First-principles data

GeSc2SeTe3 (R3m) / HSE06 (remark: doubtful) / calculated band gap: 0.24 eV
Ga2TeS (P63mc), +2.4% biaxial strain in the (0001) plane, other dimensions held / HSE06+D3 / mean distance to the nearest neighbour: 2.494 Å / shortest distance from Te to its first shell of neighbours: 2.624 Å / longest distance from Te to its first shell of neighbours: 2.624 Å
NaCl-type scandium monosulfide, +2.4% uniaxial strain along [110] / PET-OMat-S (machine-learned potential) / lowest optical phonon at the zone centre (negative if imaginary): 296.8 cm⁻¹
ZnAgAuPt (No. 99) / r²SCAN / density of states within about 0.2 eV of the Fermi level: 0.254 states/eV per atom / mean Fermi velocity: 10.68 10⁵ m/s / Drude plasma energy (mean over directions): 7.389 eV / Drude plasma energy (in the basal plane): 7.369 eV / Drude plasma energy (along c): 7.428 eV / resistivity times mean free path, ρλ (mean over directions): 10.51 10⁻¹⁶ Ω m²
AlTi2NbB (No. 123) / r2SCAN+SOC / formation energy: -0.36 eV/atom
MgPtZn (Pm) / AM05 / density of states within about 0.2 eV of the Fermi level: 0.304 states/eV per atom
ordered Si0.5Sn0.5 (No. 187), at 0.5 GPa / rMS-RPBEl / volume: 27.3 Å³/atom
MgAl2O4 spinel (Fd-3m), +2.4% uniaxial strain along [111] / PBEsol+D3(BJ) / mean electronic relative permittivity: 3.093 / long-wavelength refractive index (mean over directions): 1.759 / birefringence (extraordinary less ordinary index): 0.014; vs lab value: unstrained MgAl2O4 (Fd-3m): electronic permittivity 2.95 (square of refractive index, labelled sodium D line); unstrained MgAl2O4 (spinel, Fd-3m): refractive index 1.723 (at 589 nm, approximate value)
zinc germanate (No. 121) / AM05 / calculated smallest direct gap: 2.232 eV; vs lab value: Zn2GeO4 (R-3): band gap 4.68 eV
ordered Hf0.5Ti1.5Cu (No. 99) / vdW-DF-cx (remark: doubtful: it includes the strain energy of another functional's geometry) / formation energy: -0.11 eV/atom
titanium dioxide (No. 62) / HISS+SOC / calculated band gap: 4.82 eV; vs lab value: TiO2 (anatase, I41/amd): band gap 3.2 eV
K3SbTe3 (R3m) / LDA / hole mass (harmonic mean over directions): 0.644 m_e